DFT results

orthorhombic SnSe (Pnma, no. 62); LDA; bulk modulus 39 GPa [experiment: bulk modulus = 39.8 GPa (GeS-type orthorhombic (Phase I), powder, 300 K, EOS fit to synchrotron XRD P-V data)]
hcp Pd; PBEsol; bulk modulus 202 GPa [experiment: Pd (Fm-3m): bulk modulus = 180.8 GPa (298 K, isothermal)]
Sr3Nb2SnO9 (P4/mmm, no. 123); SevenNet-l3i5 (machine-learned potential); bulk modulus 156 GPa
Li2Pb2Mg2O5 (P-3m1); MACE-MPA-0 (machine-learned potential); bulk modulus 101 GPa
SiGe (R3); PET-MAD-S 1.6 (machine-learned potential); bulk modulus 70 GPa
Co9Mn5 (P3m1, no. 156); PET-OMat-S (machine-learned potential); bulk modulus 71 GPa
Heusler Co2FeSi; MACE-MPA-0 (machine-learned potential); bulk modulus 233 GPa
rock-salt InN (Fm-3m, no. 225); LDA; bulk modulus 189 GPa [experiment: bulk modulus = 163 GPa (rock-salt, high-pressure phase, zero-pressure value, energy-dispersive XRD)]
Hf2Zr3N5 (R-3m, no. 166); PBE; bulk modulus 254 GPa
HfVC (Pnma); MACE-MPA-0 (machine-learned potential); bulk modulus 139 GPa
Ru2FeSn (Fm-3m); PBE; bulk modulus 194 GPa
SnCSi14 (P-42m, no. 111); GFN1-xTB (tight binding); bulk modulus 94 GPa
AlSc4InN6 (C2/m, no. 12); PET-OMAD-S (machine-learned potential); bulk modulus 207 GPa
Zn2GeSiN4 (Pc, no. 7); PET-MAD-S 1.6 (machine-learned potential); bulk modulus 191 GPa
CSi5 (P3m1, no. 156); GFN1-xTB (tight binding); bulk modulus 92 GPa
Bi2O2BrI (P4mm, no. 99); PBE+D3; bulk modulus 39 GPa
Si-III; SCC-DFTB (tight binding); bulk modulus 101 GPa [experiment: bulk modulus = 117 GPa (Si-III (bc8), pressure derivative fixed at 5, compression)]
In5B2P4As3 (R3m, no. 160); PET-OMat-S (machine-learned potential); bulk modulus 60 GPa
Ba2Pd4PBi3 (P4mm); PET-OMat-S (machine-learned potential); bulk modulus 49 GPa
Na12In2CuAgO8 (Amm2, no. 38); MACE-MPA-0 (machine-learned potential); bulk modulus 35 GPa
GaAlPSb (P3m1, no. 156); SevenNet-0 (machine-learned potential); bulk modulus 61 GPa
HfCoB2 (I-4m2, no. 119); SevenNet-l3i5 (machine-learned potential) (remark: doubtful: it relaxed to a cell whose proportions differ from the given one's by over 8%); bulk modulus 243 GPa
Na2CuInP2 (P-4m2, no. 115); PBE; bulk modulus 43 GPa
fcc Ag; PBE; bulk modulus 91 GPa [experiment: bulk modulus = 101.2 GPa (single crystal, from literature single-crystal elastic constants)]
Zr3Mg (Pm-3n); PBEsol; bulk modulus 85 GPa
Hf3ZrO8 (P-1, no. 2), P-1 chemical order, 46% hetero-pairs; MACE-MPA-0 (machine-learned potential); bulk modulus 203 GPa
CsPbClI2 (P4/mmm, no. 123); MACE-MPA-0 (machine-learned potential); bulk modulus 17 GPa
Mg2Cd2SeTe3 (R3m, no. 160); PET-MAD-S 1.6 (machine-learned potential); bulk modulus 38 GPa
SnZnSe2 (R-3m, no. 166); PBE; bulk modulus 58 GPa
LiMg7 (P-6m2, no. 187); PET-OMat-S (machine-learned potential); bulk modulus 31 GPa
Hf3SiO8 (P-43m); PBE; bulk modulus 235 GPa
V5NbC3N3 (P3m1); GFN1-xTB (tight binding); bulk modulus 201 GPa